| Formula | Space group | Case | Theory | Remark | Result | lab value |
|---|---|---|---|---|---|---|
| BNbO$_{4}$ | I4$_{1}$/amd | neutral oxygen vacancy (VO), 36-atom supercell | HSE06 | - | computed largest energy gap near the Fermi level 2.446 eV; computed energy gap between occupied and unoccupied states 1.202 eV | - |
| ScYO$_{3}$ | R3c | - | r2SCAN | - | computed largest energy gap near the Fermi level 5.186 eV; computed energy gap between occupied and unoccupied states 5.186 eV | ScYO3 (amorphous): band gap = 6.0 eV (film) |
| SiGe$_{5}$C$_{6}$ | P31m | substitutional phosphorus on the carbon site (PC) (site 2 of 3), 1 in every 18 substituted | LDA | - | computed largest energy gap near the Fermi level 1.996 eV; computed energy gap between occupied and unoccupied states 0.000 eV | - |
| MgSn$_{2}$SSe$_{2}$ | P$\bar{3}$m1 | neutral sulfur vacancy (VS), 24-atom supercell | HSE06 | - | computed largest energy gap near the Fermi level 0.640 eV; computed energy gap between occupied and unoccupied states 0.640 eV | - |
| NbAsO5 | P4/nmm | Mo substituting for As, 1 in 4 | LDA | doubtful: the moment doesn't fit the electron count, so bands are partly filled on this k-mesh | computed largest energy gap near the Fermi level 2.433 eV; computed energy gap between occupied and unoccupied states 0.000 eV | - |
| β-RuP4 | P-1 | - | PBEsol | - | computed largest energy gap near the Fermi level 1.063 eV; computed energy gap between occupied and unoccupied states 1.063 eV | band gap = 0.64 eV (h, triclinic, powder, 400 to 550 K, thermal gap, twice the resistivity activation energy, resistivity vs temperature) |
| BiSbGa$_{2}$Te$_{6}$ | P1 | - | r2SCAN+D4 | - | computed largest energy gap near the Fermi level 0.365 eV; computed energy gap between occupied and unoccupied states 0.365 eV | - |
| Mg$_{2}$AlN$_{2}$I | I$\bar{4}$m2 | substitutional gallium on the magnesium site (GaMg) (4-fold site), 1 in every 10 substituted | SCAN | - | computed largest energy gap near the Fermi level 2.387 eV; computed energy gap between occupied and unoccupied states 0.000 eV | - |
| Y$_{2}$PF$_{3}$ | Cmmm | neutral phosphorus vacancy (VP), 24-atom supercell | HSE03 | doubtful | computed largest energy gap near the Fermi level 0.776 eV | - |
| ordered Zr$_{0.75}$Ti$_{0.25}$O$_{2}$ | I$\bar{4}$2m | neutral titanium self-interstitial ($\mathrm{Ti_{i}}$), 24-atom supercell | PBEsol | - | computed largest energy gap near the Fermi level 2.183 eV; computed energy gap between occupied and unoccupied states 0.477 eV | - |
| Al$_{5}$Ga$_{3}$Te$_{4}$Se$_{4}$ | - | neutral selenium vacancy (VSe) (site 2 of 3) in a sheet, 32-atom supercell | HSE06@PBE | - | computed largest energy gap near the Fermi level 1.407 eV; computed energy gap between occupied and unoccupied states 1.407 eV | - |
| 6H-SiC | - | substitutional nitrogen on the carbon site (NC) (site 2 of 3), 4.17% N-doped | HSE06 | - | computed largest energy gap near the Fermi level 2.115 eV; computed energy gap between occupied and unoccupied states 0.000 eV | undoped SiC (6H, P63mc): band gap = 3.0 eV (UV-Vis-NIR transmission) |